DFT results

## monoclinic B₈NbV [#12], P = 12 GPa
HISS results
atomic volume: 8 A^3/atom

## monoclinic AsAu₂O₈P [#5], +1.2% [010] uniaxial strain
DFT (r2SCAN) results
atomic volume: 15 A^3/atom

## hexagonal CNb₂Zn [#194]
WC results
atomic volume: 14 A^3/atom

## monoclinic niobium diphosphide [#12], -1% (001) biaxial strain
DFT (PBEsol) results
atomic volume: 15 A^3/atom

## rutile germania [#136]
DFT (LDA) results
atomic volume: 9 A^3/atom
experiment: volume 9.21 Å³/atom (diffraction)

## trigonal ordered Hf₀.₅Ti₀.₅SiC₂ [#156]
DFT (r2SCAN) results
atomic volume: 12 A^3/atom

## orthorhombic IrMnNbNi [#47]
MACE-MPA-0 (machine-learned potential) results
atomic volume: 14 A^3/atom

## rhombohedral COZr₂ [#166], +0.5% [0001] uniaxial strain
HISS+SOC results
atomic volume: 12 A^3/atom

## rhombohedral AgBr₆Ca₂Na [#146]
PET-OMat-S (machine-learned potential) results
atomic volume: 31 A^3/atom

## trigonal AlSi₂Y [#164]
SevenNet-l3i5 (machine-learned potential) results
atomic volume: 20 A^3/atom

## orthorhombic Al₂Ru [#70], -1.5% [010] uniaxial strain
DFT (LDA) results
atomic volume: 13 A^3/atom

## HfMoSe2Te2 [P-3m1]
SCAN+rVV10 results
atomic volume: 25 A^3/atom